{"compound": "Ca3MgTe4O16", "space_group": "C2", "method": "r2SCAN", "average distance from the Te site to its first coordination shell [Å]": 1.924}
{"compound": "HgPbZn2S3Se", "space_group": "Cm", "system": "at the lattice parameters of CdHgZn2S3Se", "method": "r2SCAN+rVV10", "directional harmonic mean hole mass ⟨1/mh*⟩⁻¹ [m_e]": 1.029}
{"compound": "Sn4Pb2S3Te3", "space_group": "P2/m", "method": "SevenNet-l3i5 (machine-learned potential)", "G_Hill [GPa]": 12.89, "E_Hill [GPa]": 34.52, "Poisson's ratio from the Hill-averaged bulk and shear moduli": 0.340, "polycrystalline P-wave velocity [km s⁻¹]": 2.904, "vt (polycrystal) [km s⁻¹]": 1.431, "Debye temperature from elastic constants [K]": 153.8}
{"compound": "Sr2Fe3O3S2", "space_group": "Pbam", "method": "HSE06", "maximum local spin moment [μB]": 3.597, "measured": "ordered moment 3.75 μB (for Fe, 2 K, neutron powder diffraction)"}
{"compound": "Hf4Ag3PdCu4", "space_group": "Fmm2", "method": "HSE06", "electronic DOS in a window of about ±0.4 eV centered on the Fermi energy [states/eV per atom]": 0.337}
{"compound": "Pt3Si4", "space_group": "C2/m", "method": "vdW-DF-cx", "remark": "doubtful: it includes the strain energy of another functional's geometry", "E_form [eV/atom]": -0.47}
{"compound": "Cu2SrGeS4", "space_group": "I-42m", "method": "PET-OMat-S (machine-learned potential)", "average volume per atom [Å3/atom]": 20.9, "measured": "Cu2SrGeS4 (P32): volume 20.81 Å³/atom (diffraction)"}
{"compound": "silicon(IV) oxide (SiO2)", "space_group": "P1", "system": "under uniaxial strain of +2% in the [100] direction", "method": "HSE06", "average volume per atom [Å3/atom]": 17.3, "measured": "unstrained SiO2 (P1): volume 14.74 Å³/atom (diffraction)"}
{"compound": "FeN3O3Br", "space_group": "P63mc", "system": "pressurized to 2 GPa", "method": "LDA", "remark": "doubtful", "directional harmonic mean hole mass ⟨1/mh*⟩⁻¹ [m_e]": 2.212}
{"compound": "Ru3Pd3Al5Sn", "space_group": "Cmm2", "system": "+1% biaxial strain in the (001) plane, other dimensions held", "method": "r2SCAN", "electronic DOS in a window of about ±0.4 eV centered on the Fermi energy [states/eV per atom]": 0.227, "strain energy [meV atom⁻¹]": 3.808, "half-trace of the in-plane stress tensor (compression negative) [GPa]": 4.272}
{"compound": "BaCa3Te4", "space_group": "Cmmm", "method": "HSE06", "crystal density [g/cc]": 4.518, "mean distance to the closest neighbouring atom [Å]": 3.225, "unit-cell parameter a [Å]": 9.282, "unit-cell parameter b [Å]": 13.12, "c lattice constant [Å]": 4.637, "average distance from the Te site to its 6 nearest neighbors [Å]": 3.282}
{"compound": "SbInF6", "space_group": "R-3", "system": "-0.75% (0001) biaxial strain", "method": "SevenNet-0 (machine-learned potential)", "remark": "doubtful: it relaxed to a cell whose proportions differ from the given one's by over 8%", "strain energy [meV atom⁻¹]": 0.068, "half-trace of the in-plane stress tensor (compression negative) [GPa]": -0.084}
{"compound": "IBr3", "space_group": "P-1", "method": "PET-MAD-S 1.6 (machine-learned potential)", "remark": "doubtful: it includes the strain energy of another functional's geometry", "E_form [eV/atom]": -0.24}
{"compound": "CuHgScTe3", "space_group": "Cm", "method": "PBEsol", "average volume per atom [Å3/atom]": 30.9}
{"compound": "Co4Pd", "space_group": "I4/mmm", "method": "PET-OMat-S (machine-learned potential)", "E_form [eV/atom]": 0.04}
{"compound": "Pb2RuTaO6", "space_group": "P4/mmm", "method": "r2SCAN", "average volume per atom [Å3/atom]": 13.0}
{"compound": "Hf2TaVGe2", "space_group": "Immm", "method": "MACE-MPA-0 (machine-learned potential)", "remark": "without LO-TO splitting", "highest Γ-point phonon frequency [cm^-1]": 285}
{"compound": "Ta2SnTe6", "space_group": "C2/m", "method": "optB86b-vdW", "theoretical band gap [eV]": 0.00}
{"compound": "In4AlAs4Sb", "space_group": "Imm2", "method": "SevenNet-l3i5 (machine-learned potential)", "average volume per atom [Å3/atom]": 29.6}
{"compound": "Hf2Co2Zn", "space_group": "P4/mbm", "method": "PET-OMat-S (machine-learned potential)", "average volume per atom [Å3/atom]": 15.7}
{"compound": "PbCr2O5", "space_group": "P21/m", "method": "PBEsol", "remark": "not the ground state", "Debye temperature from elastic constants [K]": 330.2}
{"compound": "CoNi2In3", "space_group": "P-3m1", "method": "r2SCAN", "remark": "doubtful", "μ_orb of the most magnetic element [μB]": 0.070}
{"compound": "LaPtIn4Ga2", "space_group": "P4/mmm", "system": "+1.5% (001) biaxial strain", "method": "PET-OMat-S (machine-learned potential)", "strain energy [meV atom⁻¹]": 2.226, "half-trace of the in-plane stress tensor (compression negative) [GPa]": 0.995}
{"compound": "MgB2GeO6", "space_group": "R-3", "method": "DD-RSH-CAM", "strong-absorption edge at α = 10 × 10⁴ cm⁻¹ [eV]": 9.778, "reflectance at 589 nm [%]": 5.783, "refractive index at 589 nm": 1.633, "extinction coefficient at 589 nm": 0.000, "refractive index at 193 nm": 1.730, "extinction coefficient at 193 nm": 0.000}
{"compound": "MnFe3Co3Pt", "space_group": "P4mm", "method": "r2SCAN", "remark": "not the ground state", "net magnetization [μB per atom]": 2.23}
{"compound": "NiIn2SnO6", "space_group": "R3", "method": "r2SCAN+rVV10", "remark": "doubtful: it includes the strain energy of another functional's geometry", "E_form [eV/atom]": -1.74}
{"compound": "NiTa3Nb2Ru6", "space_group": "P4mm", "method": "HISS", "average volume per atom [Å3/atom]": 15.0}
{"compound": "NiMoF6", "space_group": "R-3", "method": "MACE-MPA-0 (machine-learned potential)", "C44 [GPa]": 32.54, "Poisson's ratio from the Hill-averaged bulk and shear moduli": 0.132, "polycrystalline P-wave velocity [km s⁻¹]": 3.865, "vt (polycrystal) [km s⁻¹]": 2.517, "Debye temperature from elastic constants [K]": 338.9}
{"compound": "YbPt", "space_group": "Pm-3m", "method": "MGGAC", "remark": "4f levels left out", "theoretical band gap [eV]": 0.00}
{"compound": "Y3As2", "space_group": "R-3m", "method": "LDA", "average volume per atom [Å3/atom]": 26.2}
{"compound": "PtTl2F6", "space_group": "P-3m1", "method": "LDA", "remark": "doubtful", "directional harmonic mean hole mass ⟨1/mh*⟩⁻¹ [m_e]": 1.711}
{"compound": "RuNiAl2", "space_group": "P4/mmm", "system": "+1% (100) biaxial strain", "method": "PET-OMat-S (machine-learned potential)", "average volume per atom [Å3/atom]": 13.0}